DFT results

Compound & Space group & System & Theory & Computed least direct gap [eV] & observed \\
\hline
K3NaSn3Se8 & P4/nbm, #125 & geometry from r2SCAN plus rVV10 nonlocal correlation & CAM-B3LYP & 4.98 & - \\
Pb7O4(BO3)Br3 & C2/c, #15 & - & LDA & 1.65 & - \\
Cs2ZnGe3Se8 & P212121, #19 & - & PBE0 & 3.17 & band gap 2.31 eV (orthorhombic) \\
hexagonal lanthanum bromide & P63/m, #176 & geometry from r2SCAN plus rVV10 nonlocal correlation & an optimally tuned hybrid with spin-orbit coupling & 5.64 & optical gap 5.4 eV (10 K, synchrotron luminescence excitation spectra) \\